DFT results

1. Bi1 Sb1 Se1 Te2, 2D sheet, bilayer, parallel stacking, Te over Sb: r²SCAN+D3(BJ) calculated band gap 0.73 eV
2. NiAuMgZn (P4/mmm), 1 + 1 superlattice: MACE-MPA-0 (machine-learned potential) elastic constant C44 64.61 GPa
3. hexagonal Na<sub>3</sub>P (P6<sub>3</sub>/mmc): r²SCAN+D3(BJ) (remark: doubtful: it includes the strain energy of another functional's geometry) formation energy -0.49 eV per atom; vs observed: formation enthalpy -32 kcal/mol (Na3As type)
4. Bi1 La2 (I4/mmm): GGA-PBE density of states within about 0.4 eV of the Fermi level 1.155 states/eV per atom
5. F4 Rb1 Y1 (R-3m): LDA calculated band gap 7.06 eV
6. Pt (Fm-3m): GGA-PBEsol Drude plasma energy (mean over directions) 8.523 eV, resistivity times mean free path, ρλ (mean over directions) 3.559 10⁻¹⁶ Ω m²; vs observed: plasma energy 5.15 eV (fcc, optical)
7. Co1 Te2, 2D sheet: rev-vdW-DF2 formation energy -0.06 eV per atom
8. Br1 C1 Ga1, 2D sheet, bilayer, 0° twist, Br atop Br: PBE+D3(BJ) (remark: doubtful) density of states within about 0.2 eV of the Fermi level 0.135 states/eV per atom
9. Hf2S2TeSe (Cm), 1 + 1 superlattice: r²SCAN+D3(BJ) density 6.773 g/cm³, mean distance to the nearest neighbour 2.609 Å, lattice constant a 14.13 Å, lattice constant b 3.729 Å, lattice constant c 6.448 Å, β of the conventional cell 115.0 °
10. Ge2 Pd1 Pt3 Si2 (Pm), superlattice, 1/1 stacking: GGA-PBEsol density of states within about 0.4 eV of the Fermi level 0.260 states/eV per atom
11. SnGeSi4 (Pmma), 2 + 2 superlattice: GGA-PBEsol density 3.727 g/cm³, mean distance to the nearest neighbour 2.413 Å, lattice constant a 3.995 Å, lattice constant b 3.989 Å, lattice constant c 16.98 Å, mean distance from Ge to its 4 nearest neighbours 2.419 Å
12. Br2 Co1, 2D sheet, bilayer, 0° twist, Br over deeper-lying Br: HSEsol (remark: doubtful: the run may have ended in a false, metastable or unconverged electronic or spin state) calculated band gap 3.22 eV
13. antifluorite Rb<sub>2</sub>Se (Fm-3m): GGA-PBEsol lattice constant a 7.956 Å, density 3.296 g/cm³, mean distance to the nearest neighbour 3.445 Å, mean distance from Rb to its 4 nearest neighbours 3.445 Å; vs observed: a = 8.019 Å (diffraction), density 3.16 g/cm³ (cubic)
14. Bi2ScAlO6 (R3m), 2 + 2 superlattice: GGA-PBEsol volume 12.7 Å³ per atom
15. Bi1 Sb1 Se2 Te1, 2D sheet, bilayer, parallel stacking, Se over Bi: r²SCAN+D3(BJ) (remark: doubtful) ionization energy 5.69 eV
16. Ge1 Se1 Sn1 Te1 (Pm): r²SCAN+rVV10 volume 28.1 Å³ per atom